Crystal & Space group & Case & lab value & Theory & Result \\
\hline
zinc gallium silicide (ZnGa3Si4) & Imm2 & - & - & PBEsol & D_calc 4.886 g cm⁻³; ⟨dNN⟩ 2.575 Å; unit-cell parameter a 5.305 Å; unit-cell edge length b 8.452 Å; length of lattice vector c 5.865 Å; average distance from the Si site to the atoms in its nearest-neighbour shell 2.909 Å \\
cupric phosphide & P-4m2 & - & - & r2SCAN & D_calc 6.109 g cm⁻³; ⟨dNN⟩ 2.320 Å; unit-cell parameter a 3.453 Å; length of lattice vector c 5.760 Å; average distance from the Cu site to the atoms in its nearest-neighbour shell 2.403 Å \\
Mg5HgS2Se2Te2 & P1 & - & - & HSE06 & D_calc 3.992 g cm⁻³; ⟨dNN⟩ 2.541 Å; unit-cell parameter a 7.394 Å; unit-cell edge length b 7.396 Å; length of lattice vector c 7.418 Å; ⟨dNN⟩ (Hg site, 4-fold coordination) 2.683 Å \\
cesium rubidium bromide (CsRbBr4) & C2/m & - & - & HSE06 & D_calc 3.259 g cm⁻³; ⟨dNN⟩ 2.964 Å; unit-cell parameter a 19.76 Å; unit-cell edge length b 6.699 Å; length of lattice vector c 9.190 Å; conventional unit-cell parameter β 115.7 ° \\
AsCl3FRb & P1 & biaxial ε∥ = -4.5%, (001) plane & - & PBEsol & D_calc 2.758 g cm⁻³; ⟨dNN⟩ 2.319 Å \\
CdSn4S5 & R-3m & - & - & r2SCAN & D_calc 5.234 g cm⁻³; ⟨dNN⟩ 2.860 Å; unit-cell parameter a 4.070 Å; length of lattice vector c 49.59 Å; ⟨dNN⟩ (Cd site, 6-fold coordination) 2.776 Å \\
Hf4GaGeC2 & P-6m2 & - & - & r2SCAN & D_calc 11.41 g cm⁻³; ⟨dNN⟩ 2.424 Å; unit-cell parameter a 3.289 Å; length of lattice vector c 13.67 Å; ⟨dNN⟩ (Hf site, 3-fold coordination) 2.271 Å \\
rubidium yttrium sulfide (RbYS2) & R-3m & - & a = 4.044 Å (X-ray diffraction) & r2SCAN & D_calc 3.613 g cm⁻³; ⟨dNN⟩ 2.910 Å; unit-cell parameter a 4.067 Å; length of lattice vector c 22.96 Å; ⟨dNN⟩ (Rb site, 6-fold coordination) 3.324 Å \\
zinc aluminate spinel & Fd-3m & ε_[110] = -0.75%, uniaxial & unstrained ZnAl2O4 (gahnite, cubic spinel, Fd-3m): density = 4.6 g/cm³ (mineral, specific gravity) & HSE06 & D_calc 4.632 g cm⁻³; ⟨dNN⟩ 1.913 Å; shortest bond length from Al to its first coordination sphere 1.906 Å; longest Al–neighbour distance in the first coordination sphere 1.915 Å; average transverse strain 0.200 % \\
LaGeS & P4/nmm & - & - & r2SCAN & D_calc 5.538 g cm⁻³; ⟨dNN⟩ 2.863 Å; unit-cell parameter a 3.963 Å; length of lattice vector c 9.302 Å; ⟨dNN⟩ (La site, 9-fold coordination) 3.139 Å \\
Mo4CoSi & I422 & - & - & r2SCAN & D_calc 9.223 g cm⁻³; ⟨dNN⟩ 2.498 Å; unit-cell parameter a 5.937 Å; length of lattice vector c 4.809 Å; ⟨dNN⟩ (Mo site, 15-fold coordination) 2.892 Å \\
BrCl5In2Mg2 & I4/mmm & - & - & r2SCAN & D_calc 3.500 g cm⁻³; ⟨dNN⟩ 2.705 Å; unit-cell parameter a 7.004 Å; length of lattice vector c 10.35 Å; average distance between Cl and its 2 nearest neighbours 2.484 Å; average distance between Br and its 2 nearest neighbours 2.670 Å \\
NaTiFeBiO6 & R3 & - & - & r2SCAN & D_calc 6.286 g cm⁻³; ⟨dNN⟩ 1.969 Å; unit-cell parameter a 5.414 Å; length of lattice vector c 13.48 Å; average distance between Ti and its 6 nearest neighbours 1.977 Å \\
Nb-Mo-W compound Nb6MoW5 & Imm2 & - & - & r2SCAN & D_calc 13.01 g cm⁻³; ⟨dNN⟩ 2.782 Å; unit-cell parameter a 4.561 Å; unit-cell edge length b 13.65 Å; length of lattice vector c 6.446 Å; average distance between W and its 8 nearest neighbours 2.791 Å \\
Ag5AuZn4 & C2 & - & - & PBEsol & D_calc 10.68 g cm⁻³; ⟨dNN⟩ 2.691 Å; unit-cell parameter a 4.626 Å; unit-cell edge length b 14.78 Å; length of lattice vector c 4.606 Å; conventional unit-cell parameter β 99.81 ° \\
Zr-V-Ga compound Zr2VGa3 & R-3m & - & - & r2SCAN & D_calc 7.164 g cm⁻³; ⟨dNN⟩ 2.753 Å; unit-cell parameter a 5.280 Å; length of lattice vector c 12.75 Å; ⟨dNN⟩ (Ga site, 6-fold coordination) 2.632 Å \\
Cu-Ag-Sn compound CuAg4Sn & C2/m & - & - & r2SCAN & D_calc 9.788 g cm⁻³; ⟨dNN⟩ 2.720 Å; unit-cell parameter a 9.444 Å; unit-cell edge length b 4.438 Å; length of lattice vector c 5.655 Å; conventional unit-cell parameter β 118.5 ° \\
AsIn5O2P2S & Pmm2 & - & - & r2SCAN & D_calc 4.674 g cm⁻³; ⟨dNN⟩ 2.299 Å; unit-cell parameter a 3.917 Å; unit-cell edge length b 12.32 Å; length of lattice vector c 5.706 Å; average distance between As and its 4 nearest neighbours 2.607 Å \\
titanium sulfide (Ti2S) & P6_3/mmc & - & Ti2S (Pnnm): density = 4.8 g/cm³ & r2SCAN & D_calc 4.400 g cm⁻³; ⟨dNN⟩ 2.470 Å; unit-cell parameter a 3.204 Å; length of lattice vector c 10.85 Å; ⟨dNN⟩ (Ti site, 3-fold coordination) 2.470 Å \\
copper gallium disulfide & Cc & - & CuGaS2 (chalcopyrite, I-42d): density = 4.35 g/cm³ & r2SCAN & D_calc 4.407 g cm⁻³; unit-cell parameter a 7.525 Å; unit-cell edge length b 7.523 Å; length of lattice vector c 6.462 Å; conventional unit-cell parameter β 125.6 ° \\
IPS & P3m1 & - & - & HSE06+D3 & D_calc 4.284 g cm⁻³; ⟨dNN⟩ 2.537 Å; unit-cell parameter a 3.641 Å; length of lattice vector c 6.412 Å; ⟨dNN⟩ (P site, 3-fold coordination) 2.393 Å \\
Se4SiTl2Zn & I-42m & - & - & HSE06 & D_calc 6.375 g cm⁻³; ⟨dNN⟩ 2.551 Å; unit-cell parameter a 8.142 Å; length of lattice vector c 6.428 Å; ⟨dNN⟩ (Zn site, 4-fold coordination) 2.511 Å \\
Sr-Cu-Ag compound Sr2Cu2Ag & Immm & - & - & r2SCAN & D_calc 5.685 g cm⁻³; ⟨dNN⟩ 2.877 Å; unit-cell parameter a 4.708 Å; unit-cell edge length b 5.336 Å; length of lattice vector c 9.539 Å; ⟨dNN⟩ (Ag site, 4-fold coordination) 2.718 Å \\
Ag2CdI4 & P-42m & - & - & r2SCAN & D_calc 5.157 g cm⁻³; ⟨dNN⟩ 2.829 Å; unit-cell parameter a 6.520 Å; length of lattice vector c 6.330 Å; ⟨dNN⟩ (Cd site, 4-fold coordination) 2.822 Å \\